C10H8ClCuN2S (P-1): calculated and measured properties

Volume
- calculated, r2SCAN+rVV10: 10.83 Å³/atom
- expt.: 11.48 Å³/atom (298 K, diffraction)